CmI3 (R-3) by r2SCAN+rVV10 => exfoliation energy per unit area 11.1 meV/Å^2, E_exfoliation 70 meV atom⁻¹, ionisation energy of the monolayer 6.86 eV
MgPtAu2O4 (P2/m), (001) surface, ending in 2 Au over 2 O, from the bulk band edges by HSE06 => ionization energy 5.2 eV
defect chalcopyrite ZnGa2Se4 (I-4), N_Se defect by r2SCAN with HSE06 band edges (remark: further charges may be stable) => E_ZPL (electron capture, initial charge 0) 1.66 eV, structural relaxation energy after a defect of charge 0 captures an electron 0.40 eV, mean phonon energy ħω for electron capture at q = 0 31 meV, lower-bound estimate of the Huang–Rhys parameter S for electron trapping in charge state 0 13.0, classical electron capture barrier ΔE_b (initial charge 0) 1.00 eV, emission maximum assuming radiative electron capture by a center of charge 0 1.27 eV
(001)-oriented RbGaCr2O8 surface (C2/m), terminated by half a layer of Rb over O, from the bulk band edges by r²SCAN => ionization energy 5.6 eV
(001)-oriented Hf7ZrO16 surface (P1), terminated by 2 O over 2 O, 2 Hf, 2 Hf, 2 O, 2 O, 2 O, 2 O and 2 Hf, from the bulk band edges by HSE06 => ionization energy 8.7 eV
ThBrCl3 (Cmcm) by r2SCAN+rVV10 => electron affinity of an isolated layer 4.33 eV, single-layer thickness (outermost atoms, center to center) 7.13 Å, d_interlayer (bulk) 6.91 Å, shortest interlayer contact 3.69 Å
Mg3TeO6 (R-3) by r²SCAN => formation energy relative to the convex hull 0.0 meV atom⁻¹, E_coh 4.78 eV/atom, density 4.47 g/cm^3, SOC-corrected formation energy -2.329 eV/atom [expt.: density 4.45 g/cm³ (single crystal, X-ray density, X-ray diffraction)]
alpha-TeO2 (P41212) by r²SCAN => mean atomic volume 15 A^3/atom [expt.: volume 14.66 Å³/atom (diffraction)]
CaB2C2 (I4/mcm), Vac_Ca defect, in the growth that favours it most by r2SCAN with HSE06 band edges => defect formation energy at mid-gap 3.91 eV
(100)-oriented Co4SnS8 surface (F-43m), terminated by 2 S over 2 Co by r²SCAN => surface energy per unit area 0.4 J m-2
(10-10)-oriented YAg2Zn3 surface (P6/mmm), terminated by YZn over Ag and, on the other side, terminated by Ag over 2 Zn by r²SCAN => average surface energy of the two slab faces 1.18 J m-2, mean tensile surface stress averaged over in-plane directions 0.5 N/m
PdGeO4 (C2/m), interstitial O by r2SCAN+rVV10 with HSE06 band edges => E_ZPL (electron capture, initial charge +1) 1.97 eV, structural relaxation energy after a defect of charge +1 captures an electron 0.77 eV, mean phonon energy ħω for electron capture at q = +1 56 meV, lower-bound estimate of the Huang–Rhys parameter S for electron trapping in charge state +1 13.8, classical electron capture barrier ΔE_b (initial charge +1) 0.47 eV, emission maximum assuming radiative electron capture by a center of charge +1 1.20 eV
(001)-oriented Zn3Al5 surface (P4/mmm), terminated by Zn over Zn and Al and, on the other side, terminated by Zn over Al by r²SCAN => average surface energy of the two slab faces 1.07 J m-2, mean tensile surface stress averaged over in-plane directions 1.9 N/m
(110)-oriented AgMg2AlSe4 surface (I-42m), terminated by AgAlSe2 over Se and, on the other side, terminated by Se over 2 Mg by r2SCAN+rVV10 => average surface energy of the two slab faces 0.61 J m-2, energy of filled surface states above the top of the valence band 0.12 eV, mean tensile surface stress averaged over in-plane directions 0.4 N/m
(010)-oriented monoclinic WO2 surface (P21/c), terminated by O over O and W by r2SCAN+U => magnetization integrated within the sphere around each topmost W atom 0.62 μB
α-MoO3 (Pnma), Mo_i defect by r2SCAN+rVV10 with HSE06 band edges (remark: further charges may be stable) => no. of unpaired electrons for defect charge +6 0.00, no. of unpaired electrons for defect charge +5 1, no. of unpaired electrons for defect charge +4 0.00, no. of unpaired electrons for defect charge +3 1, no. of unpaired electrons for defect charge +1 1, no. of unpaired electrons for defect charge 0 0.00
(11-20)-oriented CdGa4As4S surface (R3m), terminated by CdGa4As4S over CdGa4As4S by r²SCAN => outward displacement of the outermost Cd atoms relative to the slab centre -0.31 Å, outward displacement of the outermost As atoms relative to the slab centre 0.22 Å, outward displacement of the outermost Ga atoms relative to the slab centre -0.47 Å, outward displacement of the outermost S atoms relative to the slab centre 0.22 Å
Rb2Sb2Se3S (P1), N_Se defect, site 1a at 0.8 0.63 0.46, in the growth that favours it most by r2SCAN+rVV10 with HSE06 band edges (remark: further charges may be stable) => defect formation energy at mid-gap 2.66 eV
Lu2Sn2O7 (Fd-3m), Cl on O's site, site 8a at 0.12 0.12 0.12, in the growth that favours it most by r2SCAN with HSE06 band edges (remark: further charges may be stable) => defect formation energy at mid-gap 2.36 eV
orthorhombic FeTe2, Vac_Te defect by r2SCAN with HSE06 band edges (remark: further charges may be stable) => no. of unpaired electrons for defect charge -1 3, no. of unpaired electrons for defect charge -2 2, no. of unpaired electrons for defect charge -3 3
(100)-oriented La3Y2ScTe6 surface (C2/m), terminated by LaYTe over Te by r2SCAN+rVV10 => work function Φ 3.0 eV
BaTi4O9 (Pmmn), Nb_Ti defect, site 4e at 0.25 0.54 0.69 by HSE06 => (+/0) thermodynamic transition level above the valence band edge 4.01 eV, donor ionization energy (+/0) 0.46 eV, acceptor ionization energy (0/−) 4.06 eV, (0/−) thermodynamic transition level below the conduction band edge 0.40 eV
Sr6CaZr(BO3)6 (R-3), neutral B vacancy, B-rich by r²SCAN => unrelaxed formation energy E_f 10.85 eV, Δμ_tot 1 μB
(101)-oriented SrLa2Ta2N6 surface (I4/mmm), terminated by TaN over N by r²SCAN => direction-averaged surface stress (tensile positive) 2.4 N/m
BaSrMgSbP (Cmc21), (100) surface, ending in BaSrMgSbP over BaSrMgSbP by r2SCAN+rVV10 => direction-averaged surface stress (tensile positive) 0.6 N/m
(011)-oriented BaAs2 surface (Pc), terminated by Ba over As and As and, on the other side, terminated by As over As and As by r2SCAN+rVV10 => average surface energy of the two slab faces 0.65 J m-2, mean tensile surface stress averaged over in-plane directions 0.9 N/m
Gd2Sn1.5Ru0.5O7 (Fd-3m), disordered solid solution by HSE06 => calculated band gap E_g 2.2 eV
(110)-oriented Sr2SeS surface (P4/mmm), terminated by Sr2SeS over Sr2SeS, from the bulk band edges by r2SCAN+rVV10 => ionization energy 4.8 eV
(110)-oriented beta-CoGa surface, terminated by CoGa over CoGa by r²SCAN => magnetization integrated within the sphere around each topmost Co atom 1.35 μB
SrCa5S6 (C2/m), Vac_Sr defect, in the growth that favours it most by r2SCAN with HSE06 band edges => formation energy at the VBM for charge state -2 4.46 eV
C9H6EuN3O7 (P-1) by r2SCAN+rVV10 => minimum europium–oxygen bond distance d_min 2.38 Å
AgIn0.75Bi0.25Se2 (R-3m), disordered solid solution by r²SCAN => average nearest-neighbor distance d(In–Se) 2.80 Å, average nearest-neighbor distance d(Bi–Se) 2.93 Å